First-principles data

PET-OMat-S (machine-learned potential) gives CdSnI2Br2 (C2/m) (remark: doubtful: it includes the strain energy of another functional's geometry) a formation energy from the elements of -0.81 eV per atom.
PBEsol predicts that TiSe (P63/mmc, hexagonal) has an average DOS within approximately ±0.2 eV of the Fermi level of 0.568 states/eV per atom.
LDA predicts that C substituting for N in willemite-II Si3N4 (I-43d) (6.25% C) has a total spin magnetic moment of the cell of 1 μB and a maximum site-projected spin moment of 0.736 μB.
As measured, bulk NaNO2 (Imm2) has an optical gap of 3.14 eV (single crystal, 298 K, approximate, optical absorption edge). r2SCAN gives the NaNO2(010) surface (Imm2, orthorhombic) (film thickness 13.7 Å) a computed energy gap of 2.29 eV.
PBEsol gives Ag_Mg in MgIn2S4 (I41/amd, tetragonal) (substituted fraction x = 1/4) a unit cell dimension a of 7.581 Å, a length of lattice vector c of 10.82 Å, an average nearest-neighbor distance at the 4-coordinate dopant site of 2.467 Å and a change in cell volume per atom of -0.171 %.
r²SCAN+D3(BJ) predicts that the BaAgBi(11-20) surface (P63/mmc, hexagonal) (film thickness 9.8 Å) has a computed minimum direct band gap of 0.558 eV.
r²SCAN+rVV10 gives fluorite-type ScH2 (Fm-3m) a computed energy gap of 0.00 eV.
PBEsol gives PdNi (R-3m, rhombohedral) a unit cell dimension a of 2.652 Å, a length of lattice vector c of 12.51 Å, a D_calc of 10.79 g/cm3, an average nearest-neighbour interatomic distance of 2.587 Å and a closest atom–atom distance of 2.587 Å.
As measured, bulk TiO2 (rutile, P42/mnm) has a band gap of 3.0 eV (direct). HSE06 gives the rutile TiO2(101) surface (film thickness 12.5 Å) a computed energy gap of 3.40 eV.
LDA predicts that a (001) surface slab of NiCu (roughly 8 Å in thickness, a {311} face of the cubic parent, outermost copper substituted with manganese) has an average DOS within approximately ±0.2 eV of the Fermi level of 1.129 states/eV per atom, a spin polarization near the Fermi level of 0.53 % and a maximum site-projected spin moment of 3.071 μB.
Measurements on bulk Mo0.5W0.5S2 (alloy, 2H, P63/mmc) find a smallest direct gap of 1.94 eV (80 K, reflectance spectroscopy). PBE0@PBE predicts that a sheet of WMoS4 (Cm) (2 layers) has a computed minimum direct band gap of 2.881 eV.
PET-OMAD-S+D3(BJ) (machine-learned potential) gives a neutral As-on-P antisite in CuPt-ordered Ga2PAs (R3m) (28-atom cell, from the pure elements) an E_f of 0.19 eV.
In the lab, SiC (P63mc) shows a formation enthalpy of -66.6 kJ/mol, or -0.345 eV/atom (4H). MS2 predicts that 4H-SiC (remark: doubtful: it includes the strain energy of another functional's geometry) has a formation energy from the elements of -0.28 eV per atom.
PBE predicts that TiSnO4 (P21/c, monoclinic) has a mean atomic volume of 10.6 Å^3/atom.
SCAN predicts that Ta5VN6 (P-6, hexagonal) has a mean atomic volume of 11.0 Å^3/atom.
Experiment gives bulk ZnS (2H, P63mc) a band gap of 3.91 eV (2 K, gap at Gamma). PBE0@PBE gives the wurtzite ZnS(10-10) surface (film thickness 10.0 Å) a computed minimum direct band gap of 4.101 eV.